compound & space group & case & functional & remark & result & experiment \\
\hline
Br2Cl2In3O4Sc & Fmm2, no. 42 & - & HSE06+D3(BJ) & - & calculated band gap 3.88 eV & - \\
ordered Na0.5Li0.5S & P-6m2, no. 187 & - & SevenNet-l3i5 (machine-learned potential) & - & cell volume per atom 20.7 Å^3/atom & - \\
ordered Sn0.6Ge0.4S2 & P-3m1, no. 164 & -2.4% biaxial strain in the (0001) plane & rev-vdW-DF2 & - & cell volume per atom 21.3 Å^3/atom & - \\
Ni3Si3Ti2Zr & P3m1, no. 156 & +3% biaxial strain in the (0001) plane & r²SCAN & without LO-TO splitting & maximum zone-center phonon frequency (no LO-TO splitting) 359 cm⁻¹ & - \\
Cu3Zn & P-6m2, no. 187 & - & rSCAN & - & density of states N(E) averaged over approximately EF ± 0.2 eV 0.290 states/eV per atom; ⟨vF⟩ 10.19 10⁵ m/s & - \\
silver tantalate & C2/m, no. 12 & -0.8% biaxial strain in the (010) plane & GGA-PBEsol & - & min. optical phonon freq. at Γ (imag. as negative) 37.73 cm⁻¹; mean high-frequency relative permittivity 5.193; long-wavelength index of refraction (isotropic average) 2.279 & - \\
ilmenite-type MgGeO3 & R-3 & +0.5% uniaxial strain along [0001] & r²SCAN & - & a-axis lattice constant 4.941 Å; c lattice constant 13.80 Å; theoretical density 4.950 g cm⁻³; mean nearest-neighbour distance 1.898 Å; shortest Mg–neighbor distance in the first coordination shell 2.019 Å; longest center-to-vertex distance in the Mg coordination polyhedron 2.174 Å & unstrained MgGeO3 (R-3): a = 4.937, c = 13.741 Å (298 K, X-ray powder diffraction); unstrained MgGeO3 (ilmenite, R-3): density 4.97 g/cm³ \\
AlBaSiSrZn2 & P3m1, no. 156 & - & GGA-PBEsol & doubtful: the average over energy may be far from the value at the Fermi level itself, and can even change the other way & density of states N(E) averaged over approximately EF ± 0.2 eV 0.600 states/eV per atom & - \\
Au3Ti2 & P4/nmm, no. 129 & - & r²SCAN & without LO-TO splitting & maximum zone-center phonon frequency (no LO-TO splitting) 288 cm⁻¹ & - \\
F6Ra2Zn & P-3m1, no. 164 & - & WC & - & calculated smallest direct gap 5.280 eV & - \\
BaCuMg & P4/nmm, no. 129 & on the lattice of BaMgAu & WC & doubtful: it relaxed to a cell whose proportions differ from the given one's by over 8% & min. optical phonon freq. at Γ (imag. as negative) 60.35 cm⁻¹ & - \\
ordered In0.5Al0.25Ga0.25S0.25Se0.75 & Cm, no. 8 & - & r²SCAN+D3(BJ)-ATM+SOC & - & harmonic mean of the directional hole effective masses 0.365 m₀ & - \\
2H-TaSe2 & P63/mmc & +0.8% uniaxial strain along [1-100] & r²SCAN+D3(BJ) & - & cell volume per atom 22.4 Å^3/atom & unstrained TaSe2 (P63/mmc): volume 21.58 Å³/atom (diffraction) \\
SrO & P42/mnm & - & WC & without LO-TO splitting & maximum zone-center phonon frequency (no LO-TO splitting) 440 cm⁻¹ & SrO (Fm-3m): highest zone-centre phonon 224 cm⁻¹ \\
MoRuV6 & Amm2, no. 38 & - & vdW-DF2 & - & density of states N(E) averaged over approximately EF ± 0.2 eV 0.999 states/eV per atom & - \\
ordered BaCaSi0.5Ge0.5Se4 & Pm, no. 6 & - & r²SCAN & - & calculated band gap 2.08 eV & - \\